According to DFT (r2SCAN), Nb4Rb3CsCl24 in P2 has an E_form of -1.77 eV atom⁻¹.
At the DFT (r2SCAN) level, Au2Li2Na in P4/mbm shows an E_form of -0.43 eV atom⁻¹.
According to r2SCAN+rVV10, Be3BaKP3 in P4/nmm has a calculated Eg (direct) of 0.51 eV.
At the RPBE with the computational hydrogen electrode level, the Ir(111)-supported Rh3Ag overlayer (strain −1%) shows an oxygen reduction overvoltage of 1.14 V.
At the VASP (PBEsol with hybrid band edges) level, niobium-doped MoSe2 containing 30 mol% MoS2, with a dopant concentration of 10^19.5 cm⁻³, after growth in 10^−4 bar of hydrogen at 900 °C and anion share 1 followed by annealing at 550 °C (remark: hydrogen from H2 or its compound with the anion, whichever gives it the lower chemical potential; in holes, at the solubility limit) shows a log₁₀(doping limit/cm⁻³) of 19.63.
At the HSE (33% exact exchange) defect energies in mass action level, 500 °C-grown GaAs + 40% GaSb alloy (anion share 0.5, Be dopant at 10^18.85 atoms/cm³) (remark: in holes, at the solubility limit) shows a log₁₀(doping limit/cm⁻³) of 19.36.
According to DFT (r2SCAN), the Ga2In2Ir3 (103) surface in P4/mmm has a work function φ of 4.60 eV.
At the r2SCAN+rVV10 level, Tl2SiP2 in Ibam shows an E_form of -0.02 eV atom⁻¹.
According to DFT (r2SCAN), neutral V_Zn in ZnPt2Ti in Fm-3m (μ_Zn at the Zn-rich limit) has an E_f of 1.46 eV.
According to DFT (r2SCAN), LaPd2Si2 in I4/mmm has an E_form of -0.96 eV atom⁻¹.
According to r2SCAN+rVV10, RhB in P-6m2 has a mean atomic volume of 10.3 Å3/atom.
At the r2SCAN (on a learned potential's structures, which DFT didn't relax again where its forces were small, with any size correction from that potential's own relaxations) level, Sr3YScO6 in R-3c (ion: Cu, by: interstitial, directions: 1) shows a Cu interstitial migration barrier of 1.04 eV.
According to HSE06+D3, ZrNF in P2_1/c has a calculated bandgap of 3.32 eV.
According to DFT (r2SCAN), the ThYN2 (10-17) surface in R-3m has a surface energy per unit area of 1.35 J/m2.
According to PET-MAD, by classical dynamics, RbCdZrF7 in Cmcm (element: F, temperature: 800, vacancies: 0) (remark: an upper limit) has a log₁₀ of the fluorine tracer diffusion coefficient D* (or its upper limit) in the pristine crystal at 800 K, from MD with a universal interatomic potential of -6.46 cm²/s and a log10 of the F-ion conductivity (or its upper bound) at 800 K in the defect-free crystal from MD with a universal machine-learning potential of -1.96 S/cm.
Experiment gives PON (alloy, I-42d) a formation enthalpy of -371.7 kJ/mol (298 K, high-temperature solution calorimetry in sodium molybdate melt). According to DFT (r2SCAN), PON in P2_12_12_1 (without spin polarization) has an E_form of -1.27 eV atom⁻¹.
Experiment gives Si2O3Cl2 (R-3) a volume of 20.34 Å³/atom (291 K, diffraction). According to optB86b-vdW, Si2O3Cl2 in P321 has a mean atomic volume of 22.9 Å3/atom.
At the DFT (r2SCAN) level, Na2PO3 in C2/m shows a mean atomic volume of 13.0 Å3/atom.
At the DFT (PBE) level, PtSr in P6_3/mmc shows a net magnetization of 0.00 Bohr magnetons per atom.
According to DFT (r2SCAN), Nb2CuKO6 in C2/m has a theoretical density of 4.25 g/cm^3, an E_compound − E_competing phases of 45 meV per atom and a cohesion energy of 5.90 eV atom⁻¹.
According to DFT (PBE), the CsCl-type AlRh (110) surface has a work function φ of 4.86 eV.
At the DFT (r2SCAN) level, RhCoO3 in Pna2_1 shows a net magnetization of 0.00 Bohr magnetons per atom.
According to PET-OMat corrected by r2SCAN, by classical dynamics, HoPO4 in I41/amd (remark: an upper limit) has a log10 of the O tracer diffusion coefficient (or its upper bound) at 1200 K with 2% O vacancies, from MD with a DFT-corrected potential of -8.39 cm²/s and a log O-ion conductivity (or upper bound) at 1200 K with 2% O vacancies of -2.86 log₁₀ of S/cm.
At the r2SCAN+rVV10 level, ScCs3ICl5 in Cc shows a mean atomic volume of 35.2 Å3/atom.
Experimentally, TaRbO3 (C2/m) has a volume of 16.53 Å³/atom (diffraction). According to DFT (r2SCAN), TaRbO3 in Pm-3m has a mean atomic volume of 13.1 Å3/atom.
At the r2SCAN+rVV10 level, Sn2ThO4 in I4/mmm shows a mean atomic volume of 16.4 Å3/atom.
According to DFT (r2SCAN), Fe2SrP2 in I4/mmm has a mean atomic volume of 17.7 Å3/atom.
At the hybrid DFT (HSE06) level, YBi2O4Br in P4/mmm shows a calculated Eg (direct) of 2.82 eV.
At the DFT (PBE) level, ZrTe in P4/nmm shows an E_form of -0.87 eV atom⁻¹.
According to r2SCAN+D4, YBiO2Cl2 in Imma (remark: or more) has a largest principal effective mass of holes of 50 m_0.
According to DFT (r2SCAN), Sn3RhNd in I4mm has a theoretical density of 8.10 g/cm^3, an E_compound − E_competing phases of 67 meV per atom and a Fermi-level density of states of 0.32 per eV per atom.
According to DFT (r2SCAN), ordered Ba0.5Ca0.5O in P6_3mc has a net magnetization of 0.00 Bohr magnetons per atom.